r2SCAN meta-GGA gives ordered W$_{0.5}$Mo$_{0.5}$N (No. 9) ((001) plane strained biaxially by -3%) a cell length a of 5.566 Å, a unit-cell parameter b of 9.737 Å, a length of lattice vector c of 5.787 Å, a density of 13.04 g/cm³, a mean nearest-neighbor separation of 2.143 Å and a shortest center-to-vertex distance in the N coordination polyhedron of 2.130 Å.

GGA-PBEsol predicts that Hf$_{2}$InCsSe$_{6}$ (No. 38) (pressurized to 4 GPa) has a cell length a of 9.994 Å, a unit-cell parameter b of 7.317 Å, a length of lattice vector c of 7.282 Å, a density of 6.727 g/cm³, a mean nearest-neighbor separation of 2.660 Å and a mean distance d$_{avg}$ of the 5 nearest atoms from the Cs site of 3.603 Å.

PBE+U gives Gd$_{2}$S$_{2}$Se (No. 62) a cell length a of 7.653 Å, a unit-cell parameter b of 3.996 Å and a length of lattice vector c of 15.53 Å.

GGA-PBE gives PtSnZr$_{2}$S$_{8}$ (No. 12) a cell length a of 12.65 Å, a unit-cell parameter b of 7.162 Å, a length of lattice vector c of 7.498 Å, a density of 4.479 g/cm³ and a mean nearest-neighbor separation of 2.483 Å.

GGA-PBE gives SnGeSb$_{4}$Te$_{8}$ (No. 8) (+2% uniaxial deformation along [001]) a cell length a of 13.78 Å, a unit-cell parameter b of 6.149 Å, a length of lattice vector c of 12.69 Å, a density of 5.748 g/cm³, a mean nearest-neighbor separation of 2.873 Å and a shortest center-to-vertex distance in the Sn coordination polyhedron of 2.912 Å.

GGA-PBEsol gives NiCo$_{4}$Fe$_{5}$ (No. 123) ((001) plane strained biaxially by -0.5%) a cell length a of 2.805 Å, a length of lattice vector c of 13.91 Å, a density of 8.703 g/cm³, a mean nearest-neighbor separation of 2.419 Å, a shortest center-to-vertex distance in the Co coordination polyhedron of 2.410 Å and a distance from Co to its farthest first-shell neighbor of 2.805 Å.

GGA-PBE gives NbW (No. 221) (pressurized to 4 GPa) a cell length a of 3.221 Å, a density of 13.75 g/cm³, a mean nearest-neighbor separation of 2.790 Å, a shortest center-to-vertex distance in the Nb coordination polyhedron of 2.790 Å, a distance from Nb to its farthest first-shell neighbor of 2.790 Å and a relative volume variation of -1.654 %.

GGA-PBE gives Ge3SiO8 (P2/m) (-1.6% uniaxial strain along [001]) a cell length a of 4.448 Å, a unit-cell parameter b of 2.862 Å, a length of lattice vector c of 8.718 Å, a density of 5.596 g/cm³, a mean nearest-neighbor separation of 1.853 Å and a shortest center-to-vertex distance in the Ge coordination polyhedron of 1.876 Å.

GGA-PBEsol predicts that β-tin Si (I41/amd) (-2.4% uniaxial strain along [110]) has a cell length a of 4.720 Å, a length of lattice vector c of 2.659 Å, a density of 3.151 g/cm³, a mean nearest-neighbor separation of 2.452 Å, a shortest center-to-vertex distance in the Si coordination polyhedron of 2.452 Å and a distance from Si to its farthest first-shell neighbor of 2.659 Å. Measurements on unstrained Si (cubic, Fd-3m) find a density of 2.33 g/cm³ (298 K).

rev-vdW-DF2 predicts that Sn2AsBr (Pmn21) (+2% biaxial strain in the (010) plane) has a cell length a of 4.265 Å, a unit-cell parameter b of 11.37 Å, a density of 5.407 g/cm³, a mean nearest-neighbor separation of 2.788 Å, a shortest center-to-vertex distance in the Br coordination polyhedron of 2.925 Å and a distance from Br to its farthest first-shell neighbor of 2.925 Å.

GGA-PBEsol predicts that Co$_{3}$Y (No. 166) ((0001) plane strained biaxially by -0.8%) has a cell length a of 4.847 Å, a length of lattice vector c of 24.16 Å, a density of 8.075 g/cm³, a mean nearest-neighbor separation of 2.502 Å, a shortest center-to-vertex distance in the Y coordination polyhedron of 2.799 Å and a distance from Y to its farthest first-shell neighbor of 3.373 Å. In the lab, unstrained Co3Y (R-3m) shows a = 5.018, c = 24.384 Å (diffraction).

r2SCAN meta-GGA gives Y2Sc3N5 (C2/m) (+2% biaxial strain in the (100) plane) a cell length a of 10.95 Å, a unit-cell parameter b of 3.375 Å, a length of lattice vector c of 8.280 Å, a density of 4.819 g/cm³, a mean nearest-neighbor separation of 2.260 Å and a shortest center-to-vertex distance in the N coordination polyhedron of 2.186 Å.

PBE+D3(BJ) gives SnSSe (P3m1) (-1.6% biaxial strain in the (0001) plane) a cell length a of 3.686 Å, a length of lattice vector c of 24.03 Å, a density of 5.396 g/cm³, a mean nearest-neighbor separation of 2.629 Å, a shortest center-to-vertex distance in the Sn coordination polyhedron of 2.584 Å and a distance from Sn to its farthest first-shell neighbor of 2.690 Å.

GGA-PBEsol gives PtCo9Al2 (P-3m1) (at 2.5 GPa) a cell length a of 3.964 Å, a length of lattice vector c of 9.802 Å, a density of 9.706 g/cm³, a mean nearest-neighbor separation of 2.369 Å and a mean distance d$_{avg}$ of the 14 nearest atoms from the Pt site of 2.609 Å.

r2SCAN meta-GGA predicts that ordered In$_{0.75}$Al$_{0.25}$Sb (No. 8) (Cm ordering, 42% unlike pairs) has a cell length a of 29.92 Å, a unit-cell parameter b of 4.576 Å, a length of lattice vector c of 7.902 Å, a density of 5.290 g/cm³, a mean nearest-neighbor separation of 2.756 Å and an angle between the a and c axes of the conventional cell of 94.97 degrees.

GGA-PBE predicts that Hf$_{7}$Sr$_{2}$O$_{16}$ (No. 148) ((0001) plane strained biaxially by -1.5%) has a cell length a of 6.307 Å, a length of lattice vector c of 27.08 Å, a density of 8.975 g/cm³, a mean nearest-neighbor separation of 2.110 Å, a shortest center-to-vertex distance in the Hf coordination polyhedron of 2.039 Å and a distance from Hf to its farthest first-shell neighbor of 2.292 Å.

GGA-PBEsol predicts that Co$_{3}$GeSi$_{2}$ (No. 65) ((010) plane strained biaxially by -1%) has a cell length a of 3.946 Å, a unit-cell parameter b of 12.20 Å, a length of lattice vector c of 2.733 Å, a density of 7.715 g/cm³, a mean nearest-neighbor separation of 2.380 Å and a shortest center-to-vertex distance in the Si coordination polyhedron of 2.370 Å.

GGA-PBE predicts that ilmenite NiTiO3 (R-3) (-1.2% biaxial strain in the (0001) plane) has a cell length a of 5.005 Å, a length of lattice vector c of 13.97 Å, a density of 5.080 g/cm³, a mean nearest-neighbor separation of 1.908 Å, a shortest center-to-vertex distance in the O coordination polyhedron of 1.875 Å and a distance from O to its farthest first-shell neighbor of 2.116 Å. When unstrained NiTiO3 (hexagonal, R-3) is measured, the density is 5 g/cm³ (298 K). When unstrained NiTiO3 (ilmenite, R-3) is measured, a = 5.032, c = 13.792 Å.

GGA-PBEsol predicts that SnSi$_{5}$C$_{2}$Ge$_{4}$ (No. 6) ((001) plane strained biaxially by -0.5%) has a cell length a of 7.367 Å, a unit-cell parameter b of 3.040 Å, a length of lattice vector c of 9.423 Å, a density of 4.527 g/cm³, a mean nearest-neighbor separation of 2.155 Å and a shortest center-to-vertex distance in the Si coordination polyhedron of 1.855 Å.

GGA-PBEsol predicts that TiPdNi2Si4 (Pm) has a cell length a of 5.671 Å, a unit-cell parameter b of 2.964 Å, a length of lattice vector c of 6.367 Å, a density of 5.960 g/cm³, a mean nearest-neighbor separation of 2.381 Å and an angle between the a and c axes of the conventional cell of 91.02 degrees.

GGA-PBEsol predicts that In2GaAlN4 (I-4) has a cell length a of 4.732 Å, a length of lattice vector c of 9.280 Å, a density of 6.111 g/cm³, a mean nearest-neighbor separation of 1.971 Å, a shortest center-to-vertex distance in the Al coordination polyhedron of 1.899 Å and a distance from Al to its farthest first-shell neighbor of 1.899 Å.

GGA-PBEsol predicts that a 2D sheet of SnO has a cell length a of 3.779 Å, a mean nearest-neighbor separation of 2.226 Å and a thickness between the outermost atoms of 2.352 Å.

GGA-PBE gives InAl$_{5}$N$_{6}$ (No. 157) ((0001) plane strained biaxially by -1.5%) a cell length a of 5.459 Å, a length of lattice vector c of 5.189 Å, a density of 4.139 g/cm³, a mean nearest-neighbor separation of 1.908 Å, a shortest center-to-vertex distance in the Al coordination polyhedron of 1.862 Å and a distance from Al to its farthest first-shell neighbor of 1.923 Å.

PBE+U predicts that TlFeRbF$_{6}$ (No. 74) has a cell length a of 7.709 Å, a unit-cell parameter b of 7.908 Å and a length of lattice vector c of 10.57 Å.